orthorhombic Ba₂Bi₃ (space group Immm)
functional: r²SCAN+rVV10, from the Fermi surface
direction-averaged plasma frequency: 3.73 eV

rhombohedral AgIn₃ (space group R3̄m)
functional: r²SCAN, from the Fermi surface
direction-averaged plasma frequency: 7.85 eV

monoclinic MgZr₅N₆ (space group C2/m)
functional: r²SCAN+rVV10, from the Fermi surface
direction-averaged plasma frequency: 5.59 eV

monoclinic La₄C₅Cl₂ (space group C2/m)
functional: r²SCAN, from the Fermi surface
direction-averaged plasma frequency: 2.67 eV

hexagonal Nb₂VB₆ (space group P6/mmm)
functional: r²SCAN+rVV10, from the Fermi surface
direction-averaged plasma frequency: 6.67 eV

Y4Ir7Si6 (space group Im-3m)
functional: r²SCAN, from the Fermi surface
direction-averaged plasma frequency: 2.61 eV

trigonal Y₂ZrN₃ (space group P3̄m1)
functional: r²SCAN, from the Fermi surface
direction-averaged plasma frequency: 4.71 eV

CdI2-type iridium ditelluride
functional: r²SCAN, from the Fermi surface
direction-averaged plasma frequency: 5.06 eV
lab value: plasma energy = 4.84 eV (roughly, in the basal plane, at 300 K, by optical reflectance, on a single crystal)

Chevrel-phase NdMo₆Se₈
functional: PBEsol, from the Fermi surface
direction-averaged plasma frequency: 1.44 eV

tetragonal ZrCu₄Si₃ (space group P4/mmm)
functional: r²SCAN, from the Fermi surface
direction-averaged plasma frequency: 5.16 eV

orthorhombic Y₂Ni₃ (space group Cmce)
functional: r²SCAN, from the Fermi surface
direction-averaged plasma frequency: 2.63 eV

hexagonal GaAl₂C (space group P6₃/mmc)
functional: r²SCAN, from the Fermi surface
direction-averaged plasma frequency: 5.64 eV

Ni3Ti-type ZrPt₃
functional: r²SCAN, from the Fermi surface
direction-averaged plasma frequency: 2.20 eV

MnP-type iridium monosilicide (space group Pnma)
functional: r²SCAN, from the Fermi surface
direction-averaged plasma frequency: 3.83 eV

rhombohedral Ti₄CN₃ (space group R3̄m)
functional: r²SCAN, from the Fermi surface
direction-averaged plasma frequency: 6.22 eV

hexagonal ScHf (space group P6̄m2)
functional: r²SCAN, from the Fermi surface
direction-averaged plasma frequency: 3.46 eV